Li2Ni5Si [P4/mmm] by r²SCAN -> ΔEf -0.13 eV per atom
potassium dititanate (K₂Ti₂O₅) [C2/m] by HSE (remark: without LO-TO splitting) -> highest phonon wavenumber at q = 0 (without LO–TO splitting) 931 cm-1
Sr₂GaGeP [P2₁/m] by strained cells' levels (r2SCAN, without spin-orbit coupling) -> DP constant for holes 2.6 eV
RbCdGeAs₂ [P-1] by r2SCAN+rVV10 -> average volume per atom 27.3 Å^3/atom [observed: volume = 27.30 Å³/atom (173 K, diffraction)]